Crystal & Symmetry & Case & Theory & Remark & Result & experiment \\
\hline
YAgGa2Al & F222 & - & HSE12 & - & theoretical band gap 0.00 eV & - \\
AlGa3N2P2 & Cm, #8 & +1.5% uniaxial strain parallel to [010] & SCAN & - & theoretical smallest direct gap 0.525 eV & - \\
CuHgAs & P63mc & - & SOGGA & - & density of states within about 0.2 eV of the Fermi level 0.304 states/eV per atom & - \\
gallium antimonide & - & (001)-plane biaxial strain: +2% & r2SCAN & - & density 5.396 g/cm³; mean distance to the nearest neighbour 2.676 Å; shortest distance from Ga to its first shell of neighbours 2.676 Å; longest distance from Ga to its first shell of neighbours 2.676 Å; strain normal to the (001) plane -1.723 % & unstrained GaSb (F-43m): density = 5.613 g/cm³ (300 K) \\
Hf2GaBi3 & P-4m2 & -1.5% biaxial strain in the (001) plane & PET-MAD-S 1.6 (machine-learned potential) & without LO-TO splitting & highest zone-center phonon 176 cm⁻¹ & - \\
Ni2Nb2Y & I4/mmm, #139 & - & MACE-MPA-0 (machine-learned potential) & without LO-TO splitting & highest zone-center phonon 207 cm⁻¹ & - \\
Zr2CO & P4mm, #99 & - & vdW-DF2 & - & volume 13.4 Å³ per atom & - \\
Al4GaPAs4 & Imm2, #44 & at 1.5 GPa & optB86b-vdW & - & theoretical smallest direct gap 1.514 eV & - \\
In2Al2PBi3 & P3m1, #156 & - & rSCAN & doubtful: it includes the strain energy of another functional's geometry & formation energy -0.10 eV per atom & - \\
CdPtSc & I4mm, #107 & using the ScPtAu cell parameters & r2SCAN & - & mean distance to the nearest neighbour 2.777 Å; mean distance from the Cd site to its 10 nearest neighbours 2.895 Å & - \\
TaRh2B4 & Immm & +1.5% uniaxial strain along [001] & SevenNet-0 (machine-learned potential) & doubtful: it relaxed to a cell whose proportions differ from the given one's by over 8%; without LO-TO splitting & highest zone-center phonon 595 cm⁻¹ & - \\
PdCo2FeN & P4/mmm, #123 & shear strain of +1.12% between the [110] and [001] directions & MACE-MPA-0 (machine-learned potential) & without LO-TO splitting & highest zone-center phonon 421 cm⁻¹ & - \\
In2MgSeS3 & P1, #1 & under uniaxial strain of +3.6% in the [100] direction, other dimensions fixed & r2SCAN & without LO-TO splitting & highest zone-center phonon 330 cm⁻¹ & - \\
SnPtRhSc & I-4m2, #119 & - & HSE06 & - & lowest optical phonon at the zone centre (negative if imaginary) 91.75 cm⁻¹ & - \\
HfPt3Zr4N2 & Fmmm & - & PBEsol & without LO-TO splitting & highest zone-center phonon 743 cm⁻¹ & - \\
B4N2PAs & P3m1 & +1.5% shear strain between [11-20] and [0001] & GFN1-xTB (tight binding) & - & energy relative to the unstrained cell 0.869 meV/atom; shear stress 1.974 GPa & - \\
InAlBi2 & Pmmn & - & HISS & - & volume 27.4 Å³ per atom & - \\
CaGa2O4 & Fd-3m & - & PBEsol & - & mean electronic relative permittivity 3.944; mean lattice thermal conductivity at 300 K 6.956 W/(m K); mean lattice thermal conductivity at 300 K with a single isotope of each element 6.979 W/(m K); long-wavelength refractive index (mean over directions) 1.986; birefringence (extraordinary less ordinary index) 0.000 & CaGa2O4 (phase not stated): refractive index = 1.751 (at 589 nm, least principal value) \\
ScAs3Se4Te2 & Cm, #8 & - & r2SCAN+D3(BJ) & - & electron effective mass 0.31 electron masses & - \\
InTa3C & Cmcm, #63 & - & HSE03 & - & density of states within about 0.2 eV of the Fermi level 0.304 states/eV per atom & - \\
BiInSb2O6 & Pc, #7 & - & PBEsol & - & formation energy -1.31 eV per atom & - \\
wurtzite gallium phosphide & - & (11-20)-plane biaxial strain: -2.25% & WC & - & theoretical smallest direct gap 1.043 eV & GaP (wurtzite, P63mc): band gap = 2.13 eV (nanostructure, 4 K) \\
ZnMg3SeTe3 & Pm, #6 & - & BEEF-vdW & - & formation energy -0.85 eV per atom & - \\
RbCsH4N2 & Pm, #6 & - & rMS-RPBEl & doubtful & hole mass (harmonic mean over directions) 1.896 m_e & - \\